Task: estimate the AM05 result for CdRuNi2C (space group P4/mmm).
Answer: volume per atom 11.8 A^3/atom

Q: What does SevenNet-l3i5 (machine-learned potential) give for Pb2TiO4 (space group I4/mmm) (at 6 GPa)?
A: The volume per atom is 13.9 A^3/atom.

Q: What does DFT-HSE06 give for Cs3SbF6 (space group R3)?
A: The volume per atom is 24.3 A^3/atom.

Q: What does DFT-PBEsol give for ScPtAlGe (space group Cmcm)?
A: The volume per atom is 16.9 A^3/atom.

Task: estimate the DFT (LDA) result for MgZrN2 (space group I41/amd).
Answer: volume per atom 11.1 A^3/atom

Q: What does DFT-PBEsol give for CoPd5 (space group P-6m2)?
A: The volume per atom is 14.0 A^3/atom.

Task: estimate the DFT-PBEsol result for NiSbSn (space group R-3m).
Answer: volume per atom 20.5 A^3/atom

Q: What does r²SCAN+D3(BJ)-ATM give for C6H9NO4S (space group P21/c) (at 2 GPa)?
A: The volume per atom is 8.7 A^3/atom.
When C6H9NO4S (P21/c) at ambient pressure is measured, the volume is 9.81 Å³/atom (223 K, diffraction).

Q: What does DFT-r2SCAN give for NaCu2SbS4 (space group I-42m)?
A: The volume per atom is 21.6 A^3/atom.

Task: estimate the DFT-HSE06 result for Mg2BeS2Te (space group Cmc21).
Answer: volume per atom 22.5 A^3/atom

Q: What does SCAN+rVV10 give for Na2AgTl3S6 (space group C2/m) ((001) plane strained biaxially by +2.25%)?
A: The volume per atom is 21.7 A^3/atom.

Q: What does DFT-HSE06 give for Cs3PSeS2 (space group Cm) (Cm order with 33% unlike pairs)?
A: The volume per atom is 37.0 A^3/atom.

Task: estimate the DFT-PBEsol result for MnCo2Al2Ga2 (space group P-4m2).
Answer: volume per atom 12.9 A^3/atom

Q: What does MEAM (force field) give for A15 V3Pt (space group Pm-3n)?
A: The volume per atom is 14.0 A^3/atom.
As measured, V3Pt (Pm-3n) has a volume of 13.89 Å³/atom (diffraction).

Task: estimate the DFT-r2SCAN result for Al2SiO5 (space group Pnnm).
Answer: volume per atom 10.7 A^3/atom
In experiments on it, the volume is 10.71 Å³/atom (295 K, diffraction).

Task: estimate the PET-OMat-S (machine-learned potential) result for AgAl4 (space group R-3m).
Answer: volume per atom 16.6 A^3/atom

Q: What does r²SCAN+D3(BJ) give for C8H6IN (space group P-1)?
A: The volume per atom is 12.0 A^3/atom.

Task: estimate the rVV10 result for SiCl2F3I (space group Cmce) (P = 2 GPa).
Answer: volume per atom 20.2 A^3/atom

Q: What does rev-vdW-DF2 give for BaIn2O4 (space group R-3m)?
A: The volume per atom is 17.4 A^3/atom.
When BaIn2O4 (P21/c) is measured, the volume is 14.68 Å³/atom (diffraction).

Task: estimate the PET-MAD-S 1.6+D3(BJ) (machine-learned potential) result for chalcopyrite CuGaS2 (space group I-42d).
Answer: volume per atom 18.3 A^3/atom
In experiments on CuGaS2 (I-42d), the volume is 18.72 Å³/atom (diffraction).

Task: estimate the PET-MAD-S 1.6 (machine-learned potential) result for ZrS (space group P4/nmm) (+1.5% biaxial strain in the (110) plane).
Answer: volume per atom 19.1 A^3/atom
When unstrained ZrS (P4/nmm) is measured, the volume is 19.88 Å³/atom (diffraction).

Task: estimate the DFT-HSE06 result for K3TeO3F3 (space group R3) ((0001) plane strained biaxially by +3%).
Answer: volume per atom 18.0 A^3/atom

Task: estimate the PET-OMat-S (machine-learned potential) result for LaMnSiN (space group P4/nmm) ([001] axis strained uniaxially by -3.6%).
Answer: volume per atom 15.5 A^3/atom

Q: What does DFT-PBEsol give for Fe6GaAl (space group P4/mmm)?
A: The volume per atom is 11.7 A^3/atom.